| formula | symmetry | system | theory | remark | computed band gap [eV] | experiment |
|---|---|---|---|---|---|---|
| MgPd<sub>5</sub>Ag<sub>2</sub> | I4/mmm | - | HSE06 | - | 0.00 | - |
| GeSi<sub>8</sub>C | R3m | -1.5% uniaxial strain along [11-20] | GFN1-xTB (tight binding) | doubtful: this method may have relaxed the cell to another structure than the given one | 0.00 | - |
| Y<sub>3</sub>GeC | Pm-3m | - | LDA | - | 0.00 | - |
| Au6 Ce1 Si2 | No. 123 | - | PBEsol+SOC | - | 0.00 | - |
| Fe<sub>3</sub>CoPdIr | P3m1 | - | r²SCAN | - | 0.00 | - |
| TaV<sub>2</sub>Rh<sub>3</sub>Ni<sub>6</sub> | C2/m | +4.5% biaxial strain in the (100) plane | HISS | - | 0.00 | - |
| Ba4SiGe3 | Cm | - | HSE06 | - | 0.00 | - |
| BaYSe<sub>2</sub>F | P4/mmm | - | CAM-B3LYP | - | 5.22 | - |
| TiSnPtS<sub>6</sub> | P3m1 | +1.6% biaxial strain in the (0001) plane, other dimensions held | LDA | - | 0.25 | - |
| Sr2PbH8 | C2/m | on the lattice of Sr2SnH8 | OFR2 | - | 1.36 | - |
| Ta<sub>3</sub>Ru | Pm-3n | - | vdW-DF-cx | - | 0.00 | - |
| Ti<sub>2</sub>Ni<sub>4</sub>ZnAl | P-3m1 | -1.2% uniaxial strain along [1-100] | HSE06 | - | 0.00 | - |
| GaB<sub>4</sub>AsSb<sub>4</sub> | Cm | -1.2% biaxial strain in the (001) plane | HSE06 | - | 0.48 | - |
| K2NiF4-type strontium orthotitanate | - | - | HSE06 | - | 3.50 | band gap = 3.52 eV (powder, 295 K, diffuse reflectance) |
| SrCaNI | P-3m1 | P3m1 order with 50% unlike pairs | r²SCAN | - | 2.44 | - |
| C<sub>16</sub>H<sub>15</sub> | P-1 | at 0.5 GPa | rVV10 | - | 1.05 | - |